DFT results

Nb substituting for W (site 2 of 2) in W3Cr2N5 (P-6m2) (1 in 12) was studied in BEEF-vdW, where its average DOS within approximately ±0.4 eV of the Fermi level equals 0.734 states/eV per atom.
Within HSE06, Ir3Si (I4/mcm) is found to have an average DOS within approximately ±0.4 eV of the Fermi level of 0.377 states/eV per atom.
Within HSE06, RbAgInCl6 (1 0 0) (C2) (13.8 Å film) (remark: doubtful: the gap is so narrow that the bands may be crossed or inverted) is found to have a theoretical min. direct gap of 0.117 eV.
Within PET-OMAD-S+D3(BJ) (machine-learned potential), AlGa3TeS2Se (Cm) is found to have a volume per atom of 23.0 Å³/atom.
Within MS-B86bl, Ru2Co (0001) (P-3m1) (12.6 Å film) (remark: doubtful: it includes the strain energy of another functional's geometry) is found to have a surface energy per unit area of 2.67 J/m2.
A neutral Ag vacancy (next to 6 Ag and 6 Cu) in Ag6Cu5Al (Amm2) (36-atom cell, from the pure elements) was studied in MACE-MPA-0 (machine-learned potential), where its ΔEf equals 0.84 eV.
Within HSE06, Fe3Al2 (1 0 0) (Fdd2) (4.3 Å film) is found to have a theoretical band gap of 0.00 eV.
The (110) surface of TiTaCo2 (P4/mmm) (6.0 Å film) was studied in HSEsol, where its theoretical band gap equals 0.00 eV.
Experimentally, MnGa4 (Im-3m) has an ordered moment of 0.8 μB (cubic PtHg4 type, for Mn, 1.5 K, neutron powder diffraction). MnGa4 (Im-3m) was studied in LDA, where its average DOS within approximately ±0.4 eV of the Fermi level equals 0.450 states/eV per atom and its largest local magnetic moment (spin contribution) equals 0.887 Bohr magnetons.
Within HISS, HfSnO4 (Cmmm) is found to have a shear modulus (VRH average) of 112.9 GPa, a VRH Young's modulus of 292.2 GPa, a Poisson's ratio (Voigt–Reuss–Hill average) of 0.294, a polycrystalline longitudinal sound velocity of 6.856 km/s, a polycrystalline shear wave velocity of 3.705 km/s and a Debye temperature from elastic constants of 535.5 K.
Within r²SCAN, Cs2Cd2OSe2 (0 1 0) (C2/m) (4.3 Å film) is found to have a theoretical min. direct gap of 1.910 eV.
A Ta-on-Ti substitution (Ta_{Ti}) in TiIrGe (P6_3/mmc) (1 in 12) was studied in HSEsol, where its average DOS within approximately ±0.4 eV of the Fermi level equals 0.440 states/eV per atom.
Within HISS, the (10-10) surface of PbSnPo2 (R-3m) (8.0 Å film) is found to have a VBM depth below vacuum of 4.97 eV.
Within HSE06, a film with its surfaces parallel to the (101) planes of Mn2Co4Ga2C (about 8 Å thick (on the ordered crystal's own axes), with Fe for the outermost Co) is found to have an average DOS within approximately ±0.2 eV of the Fermi level of 0.207 states/eV per atom, a spin polarization ratio near the Fermi energy of 4.89 % and a largest local magnetic moment (spin contribution) of 3.556 Bohr magnetons.
Within HSE06, a neutral Tl vacancy (V_{Tl}) (site 2 of 2) in CsRbTl2I4 (P2/m) (32-atom cell, from the pure elements) (remark: doubtful: it includes the strain energy of another functional's geometry) is found to have a ΔEf of 2.57 eV.
A neutral Ge vacancy (V_{Ge}) in Sc2GeN (R-3m) (28-atom cell) was studied in LDA, where its average DOS within approximately ±0.4 eV of the Fermi level equals 0.399 states/eV per atom.